Calculated properties

Ag (space group Fm-3m), at 6 GPa by PET-OMAD-S (machine-learned potential) -> average volume per atom 15.9 Å³/atom; vs experiment: Ag (Fm-3m) at ambient pressure: volume = 17.05 Å³/atom (293 K, diffraction)
hexagonal TiW$_2$CN$_2$ (space group P$\bar{6}$m2) by DFT-PBEsol -> average volume per atom 9.9 Å³/atom
AlB2-type TiB$_2$ (space group P6/mmm) by DFT-PBE -> average volume per atom 8.6 Å³/atom; vs experiment: volume = 8.55 Å³/atom (diffraction)
tetragonal GaAu (space group P4/nmm) by DFT-r2SCAN -> average volume per atom 17.6 Å³/atom; vs experiment: GaAu (Pnma): volume = 17.14 Å³/atom (diffraction)
B2 MgAg (space group Pm$\bar{3}$m) by TPSS -> average volume per atom 18.1 Å³/atom; vs experiment: volume = 18.00 Å³/atom (diffraction)
V (space group Im-3m) by PET-OMat-S (machine-learned potential) -> average volume per atom 13.4 Å³/atom; vs experiment: volume = 13.72 Å³/atom (diffraction)
PdMg (space group P4/mmm) by DFT-PBEsol -> average volume per atom 15.5 Å³/atom; vs experiment: PdMg (Pm-3m): volume = 15.78 Å³/atom (diffraction)
cubic BAs (space group F$\bar{4}$3m), +1.2% uniaxial strain parallel to [111] by DFT (LDA) -> average volume per atom 13.5 Å³/atom; vs experiment: unstrained BAs (F-43m): volume = 13.63 Å³/atom (diffraction)
WTiC (space group Cmmm) by DFT-PBEsol -> average volume per atom 12.5 Å³/atom
rhombohedral RuMo (space group R$\bar{3}$m) by PET-OMAD-S (machine-learned potential) -> average volume per atom 14.4 Å³/atom
AlCu (space group P3m1) by DFT-PBEsol -> average volume per atom 13.5 Å³/atom; vs experiment: AlCu (C2/m): volume = 14.03 Å³/atom (diffraction)
perovskite KZnF$_3$ by DFT-PBE -> average volume per atom 14.0 Å³/atom; vs experiment: volume = 13.29 Å³/atom (diffraction)
hexagonal BaAu$_2$ (space group P6/mmm), under biaxial strain of -0.5% in the (10$\bar{1}$0) plane by DFT-r2SCAN -> average volume per atom 28.3 Å³/atom; vs experiment: unstrained BaAu2 (P6/mmm): volume = 27.44 Å³/atom (diffraction)
hexagonal close-packed Na by DFT-r2SCAN -> average volume per atom 36.7 Å³/atom; vs experiment: volume = 37.81 Å³/atom (5 K, diffraction)
fluorite-type PtSn$_2$ by DFT-PBE -> average volume per atom 23.4 Å³/atom; vs experiment: volume = 22.25 Å³/atom (diffraction)
zincblende InSb (space group F$\bar{4}$3m) by DFT (LDA) -> average volume per atom 33.5 Å³/atom; vs experiment: volume = 33.98 Å³/atom (diffraction)
CuAu-ordered Ga$_2$PAs, under biaxial strain of +0.75% in the (001) plane by DFT-PBEsol -> average volume per atom 21.5 Å³/atom
CrB-type CaSi (space group Cmcm), at p = 4 GPa by PET-MAD-S 1.6 (machine-learned potential) -> average volume per atom 22.2 Å³/atom; vs experiment: CaSi (Cmcm) at ambient pressure: volume = 24.22 Å³/atom (diffraction)
CaF2 (space group Fm-3m) by RPBE -> average volume per atom 14.8 Å³/atom; vs experiment: volume = 13.59 Å³/atom (diffraction)
rocksalt TiC by GFN1-xTB (tight binding) -> average volume per atom 9.8 Å³/atom; vs experiment: volume = 10.13 Å³/atom (diffraction)
cubic K$_4$IF$_3$ (space group Pm$\bar{3}$m) by PBE+D3(BJ) -> average volume per atom 28.4 Å³/atom
hcp Zn by PET-OMAD-S (machine-learned potential) -> average volume per atom 14.2 Å³/atom; vs experiment: volume = 15.21 Å³/atom (diffraction)
LaCdGe (space group P63mc) by DFT-PBEsol -> average volume per atom 24.7 Å³/atom
orthorhombic VTiSi$_4$ (space group F222) by DFT-PBE -> average volume per atom 13.5 Å³/atom
orthorhombic CdSe (space group Cmc2$_1$) by PET-OMAD-S (machine-learned potential) -> average volume per atom 28.2 Å³/atom; vs experiment: CdSe (P63mc): volume = 28.05 Å³/atom (diffraction)
tetragonal LaIrSi$_3$ (space group I4mm) by PET-OMat-S (machine-learned potential) -> average volume per atom 18.3 Å³/atom; vs experiment: volume = 18.04 Å³/atom (diffraction)
rocksalt TaC by revPBE -> average volume per atom 11.4 Å³/atom; vs experiment: volume = 11.04 Å³/atom (diffraction)
wurtzite InP (space group P6$_3$mc) by DFT-PBEsol -> average volume per atom 25.4 Å³/atom; vs experiment: InP (F-43m): volume = 25.03 Å³/atom (diffraction)
matlockite-type CaFCl, under biaxial strain of -1.5% in the (001) plane by PET-OMat-S (machine-learned potential) -> average volume per atom 17.6 Å³/atom; vs experiment: unstrained CaFCl (P4/nmm): volume = 17.23 Å³/atom (diffraction)
tetragonal In$_3$AlP$_4$ (space group P$\bar{4}$m2) by DFT-r2SCAN -> average volume per atom 24.3 Å³/atom
rock-salt MgS (space group Fm-3m), +1.5% uniaxial strain along [110] by DFT-r2SCAN -> average volume per atom 17.7 Å³/atom; vs experiment: unstrained MgS (Fm-3m): volume = 17.61 Å³/atom (diffraction)
rocksalt ZrN (space group Fm$\bar{3}$m) by WC -> average volume per atom 11.9 Å³/atom; vs experiment: volume = 11.99 Å³/atom (diffraction)